Computed values

compound	space group	system	method	result	experiment
Ba2SiO4	P2_1/m, monoclinic	(010) facet, t_film = 8.5 Å	GGA-PBEsol	surface energy σ 0.6 J/m^2	-
Cu3Ba2O5	Immm, orthorhombic	(010) facet, t_film = 7.9 Å	GGA-PBEsol	work function 3.9 eV	-
Cu2SrAs2	-	(100)-oriented film, approximately 11 Å thick, indexed in the unit cell of the ordered structure	HISS	calculated band gap 0.0 eV	-
VTa2C2	R-3m, rhombohedral	(11-20) facet, t_film = 7.7 Å	GGA-PBEsol	work function 3.7 eV	-
VCdO3	Pnma, orthorhombic	-	BEEF-vdW	calculated band gap 0.5 eV	-
LiO	C2/m, monoclinic	Na_Li defect, 1 of 24 replaced	HSE06 hybrid DFT	calculated max. energy gap near E_F 5.044 eV; calculated electronic gap between occupied and empty levels 5.044 eV	undoped LiO (P63/mmc): optical gap 3.0 eV (powder, 295 K, UV/Vis diffuse reflectance)
Pd4In3	R-3	Ag substituting for In, 1 in 12	GGA-PBEsol	substitution energy 0.8 eV	-
SrCaPd2Ga4Si2	C2	-	r²SCAN+SOC	average volume per atom 19 Å^3/atom	-